DFT (PBEsol) run on SrPb2Si2 in P-3m1 finished: volume = 28 Å3/atom
MEAM (force field) run on MnFe2Co in R-3m, under uniaxial strain of +2% in the [11-20] direction finished: volume = 12 Å3/atom
DFT (PBE) run on 4H-ZnS in P63mc, started as P63mc (form 1) finished: volume = 20 Å3/atom [experiment: volume 19.81 Å³/atom (4-layer polytype, diffraction)]
rev-vdW-DF2 run on cadmium(II) chloride in R-3m, (0001)-plane biaxial strain: +0.75% finished: volume = 25 Å3/atom [experiment: unstrained CdCl2 (R-3m): volume 24.94 Å³/atom (diffraction)]
rev-vdW-DF2 run on Ge2SSe in Pmn2_1, (010)-plane biaxial strain: +1.6% finished: volume = 23 Å3/atom
DFT-LDA run on La3Ti2FeO9 in P4/mmm, 16 GPa finished: volume = 11 Å3/atom
SCAN run on SiSn in Pmma, -2.4% biaxial strain in the (001) plane finished: volume = 26 Å3/atom
DFT (PBEsol) run on LaMn3Si2 in P6/mmm, no spin finished: volume = 15 Å3/atom
r2SCAN meta-GGA run on SrCa3Zn2N4 in Amm2, (001)-plane biaxial strain: -0.75% finished: volume = 17 Å3/atom
DFT (PBE) run on Ga3Al3As5Sb in P3m1, +3% biaxial strain in the (10-10) plane finished: volume = 26 Å3/atom
DFT (PBEsol) run on zinc chromite in Fd-3m, AFM, alternating (001) planes finished: volume = 10 Å3/atom [experiment: ZnCr2O4 (Fd-3m): volume 10.32 Å³/atom (298 K, diffraction)]
PET-OMat-S (machine-learned potential) run on zinc metavanadate in C2, under uniaxial strain of +0.5% in the [001] direction finished: volume = 15 Å3/atom [experiment: unstrained ZnV2O6 (C2): volume 11.07 Å³/atom (diffraction)]